In2RhY6 in No. 189, neutral Y vacancy defect (14-fold site), 27-site supercell; v2-sregTM; density of states within about 0.4 eV of the Fermi level 1.175 states/eV per atom
Ti3Ge2 in No. 127, (100) facet, slab thickness = 6.7 Å; DFT-PBEsol; density of states within about 0.2 eV of the Fermi level 1.339 states/eV per atom
AgW in No. 67, (110) facet, slab thickness = 10.3 Å; EAM (force field); surface energy 1.81 J/m²
KPF6 in R-3, O substituting for F, 8.33% O; DFT-r2SCAN; net spin moment of the cell 1 μB; largest spin moment on one atom 0.747 μB
Ga4Ni2ScLu in No. 38; r2SCAN+rVV10; volume 15.6 Å³ per atom
Pb4SnSeTe4 in R-3m, (11-20) surface, 9.0 Å film; DFT-r2SCAN; ionization potential 4.76 eV
ScY4S4 in No. 87, In atom occupying a Sc lattice site, 1 out of 4; DFT-r2SCAN; substitution energy 2.05 eV
Mo6BaTe8 in No. 148, neutral antisite Mo on the Te sublattice (3-fold site), 30-atom simulation cell, with respect to the elemental phases; DFT (LDA) (remark: doubtful: it includes the strain energy of another functional's geometry); defect formation energy 3.97 eV
In6HgTe4 in P-1, (110) surface, 8.1 Å film; DFT-r2SCAN; mean distance to the nearest neighbour 2.936 Å; distance between the film's outermost nuclei 7.683 Å; shortest distance between two atoms 2.784 Å
CaF2 in No. 225, (311) facet, slab thickness = 4.9 Å; DFT-r2SCAN; surface energy 1.16 J/m² [experimental value: CaF2 (fluorite, Fm-3m): surface energy 0.45 J/m² (controlled cleavage)]
IrMoV2Zr2 in No. 63; DFT-PBEsol; volume 16.5 Å³ per atom
BiSeBr in P63mc, sheet, 3 layers; HSE12; calculated smallest direct gap 1.940 eV [experimental value: BiSeBr (Pnma): smallest direct gap 1.54 eV (film, room-temperature photoluminescence peak)]
CdBeSSe in No. 156; DFT-r2SCAN; energy of formation -0.74 eV per atom
ScInCrF6 in C2; DFT-HSE06; shortest distance between two atoms 1.977 Å
Ru3NbGe2 in No. 123, (110) facet, slab thickness = 6.3 Å; DFT-PBEsol; surface energy 1.81 J/m²
Ag6Au7 in No. 166; DFT-PBEsol; density of states within about 0.4 eV of the Fermi level 0.260 states/eV per atom
Ir4YMg in No. 216; DFT-HSE06; density of states within about 0.4 eV of the Fermi level 0.613 states/eV per atom
AgRhBa2N in No. 123, O atom occupying a N lattice site, 1 out of 6; r2SCAN+rVV10; substitution energy -2.53 eV
Sn5SSe4 in C2/m, (100) surface, 6.0 Å film; HSE12; ionization potential 5.24 eV
Rh4CuAl3 in Pmmm, neutral Cu-on-Rh antisite (next to 4 Al and 4 Cu), 32-atom cell; DFT-HSE06; density of states within about 0.4 eV of the Fermi level 0.232 states/eV per atom
Y4Ag3Zn in P4/mmm, (110) surface, 12.6 Å film; vdW-DF2 (remark: doubtful: it includes the strain energy of another functional's geometry); surface energy 0.89 J/m²
In2PtSc in No. 63; r2SCAN+SOC; density of states within about 0.2 eV of the Fermi level 0.415 states/eV per atom
Co7Hf4Ge6 in No. 229, vanadium atom occupying a Co lattice site (6-fold site), 1 out of 14; DFT-r2SCAN; substitution energy 0.03 eV
rhombohedral Al4C3 in No. 166, Ge atom occupying a C lattice site (5-fold site), 1 out of 27; DD-RSH-CAM; calculated widest gap near the Fermi level 1.361 eV; calculated gap between filled and empty levels 1.361 eV [experimental value: undoped Al4C3 (R-3m): band gap 2.3 eV (single crystal, optical absorption)]
Sb2S2Te in No. 166, free-standing 2D crystal, 1-layer; r2SCAN+D4; calculated band gap 1.24 eV
CuNi2Co4 in No. 156, Ru atom occupying a Co lattice site (site 6 of 8), 12.5% Ru doping; DFT-HSE06 (remark: doubtful); net spin moment of the cell 17.63 μB
Ba6ZrO8 in I4/mmm, Sr substituting for Ba, 1 in 12; DFT-r2SCAN; calculated widest gap near the Fermi level 3.058 eV; calculated gap between filled and empty levels 3.058 eV
TiZr2C3 in No. 139, W atom occupying a Ti lattice site, 1 out of 5; DFT-PBEsol; substitution energy 1.08 eV
Nb4TaSi3 in No. 140; r2SCAN+SOC; density of states within about 0.4 eV of the Fermi level 0.507 states/eV per atom
Ag2PbMnCl6 in R-3; DFT-r2SCAN; calculated band gap 3.09 eV
PdRb2H4 in No. 136, (100) facet, slab thickness = 8.7 Å; DFT-r2SCAN; calculated smallest direct gap 3.205 eV
GaIn3Te2Se2 in No. 6; r2SCAN+D4+SOC; mean electron mass 0.13 electron masses